First-principles data

1. CdAl₂Se₄ (cadmium aluminum selenide) (space group Cccm): DFT (r2SCAN) volume 24 Å³/atom; vs experiment: CdAl2Se4 (I-4): volume 25.20 Å³/atom (diffraction)
2. NaYO₂ (sodium yttrium oxide) (space group P6₃/mmc): DFT (r2SCAN) volume 14 Å³/atom; vs experiment: NaYO2 (C2/c): volume 13.62 Å³/atom (diffraction)
3. MgZnIn (space group F4̄3m): PET-OMat-S (machine-learned potential) volume 22 Å³/atom
4. Ti₆TaAlC₄ (space group P6̄m2): hybrid DFT (HSE06) volume 13 Å³/atom
5. MoW₃O₁₂ (space group P1): BEEF-vdW volume 14 Å³/atom
6. Cd₂PdCuP₂ (space group P6̄m2): hybrid DFT (HSE06) volume 18 Å³/atom
7. Cs₃KAu₂As₂ (space group Pm): optB88-vdW volume 36 Å³/atom
8. Pt2CdGa (space group P4/mmm): WC volume 16 Å³/atom
9. orthorhombic lanthanum tantalate: SG4 volume 14 Å³/atom; vs experiment: volume 13.63 Å³/atom (diffraction)
10. KHf₂N₃ (space group P3̄m1): PET-OMAD-S (machine-learned potential) volume 14 Å³/atom
11. Ga5N2As2Sb (space group R3m), -1% biaxial strain in the (0001) plane: HSE12s volume 19 Å³/atom
12. KNaMg₂P₂ (space group P4mm): PET-OMat-S (machine-learned potential) volume 24 Å³/atom
13. Mg₂ZrTaN₄ (space group P2/m): DFT (PBEsol) volume 11 Å³/atom
14. MgZn₄O₅ (space group R3̄m): DFT (PBEsol) volume 10 Å³/atom
15. SrCdCu4O6 (space group Pmm2), +1.2% biaxial strain in the (001) plane: DFT (PBEsol) volume 13 Å³/atom
16. Ag₂CdSiSeTe₃ (space group Cm): DFT (PBEsol) volume 29 Å³/atom
17. CoNi₃Al₂ (space group P2/m): hybrid DFT (HSE06) (remark: doubtful) volume 12 Å³/atom
18. MgLuNO (space group P4/mmm): PET-OMAD-S (machine-learned potential) volume 12 Å³/atom
19. Tl₃BO₃ (thallium(I) orthoborate) (space group P6₃/m): MACE-MPA-0+D3(BJ) (machine-learned potential) volume 21 Å³/atom; vs experiment: volume 20.09 Å³/atom (diffraction)
20. Hg₄Zn₄Se₅S₃ (space group P1): DFT (PBEsol) volume 24 Å³/atom
21. MgCdS₂ (space group P1): DFT (PBEsol) volume 23 Å³/atom
22. B2AsSb (space group P-4m2): hybrid DFT (HSE06) volume 16 Å³/atom
23. ScNbO4 (space group C2/m): DFT (PBEsol) volume 14 Å³/atom
24. SnGe3Si6 (space group R3m), -1.2% biaxial strain in the (0001) plane: DFT (r2SCAN) volume 22 Å³/atom
25. WCrB₂ (space group Amm2): DFT (PBEsol) volume 9 Å³/atom
26. PtTeS (space group P3m1): rVV10 volume 22 Å³/atom
27. SrMgSn (space group Pnma): PET-OMAD-S (machine-learned potential) volume 29 Å³/atom; vs experiment: volume 29.35 Å³/atom (diffraction)
28. Sr2AuP (space group Fm-3m): SOGGA volume 25 Å³/atom
29. Li₂ZnSnSe₂Te₂ (space group C2): r2SCAN+rVV10 volume 27 Å³/atom
30. YAu₃Ge (space group P4mm): r2SCAN+SOC volume 20 Å³/atom
31. rhombohedral perovskite potassium niobium oxide, +1.5% [11̄00] uniaxial strain: DFT (r2SCAN) volume 13 Å³/atom; vs experiment: unstrained KNbO3 (P4mm): volume 12.98 Å³/atom (diffraction)
32. BaCaBiBr (space group R3̄m): DFT (PBEsol) volume 38 Å³/atom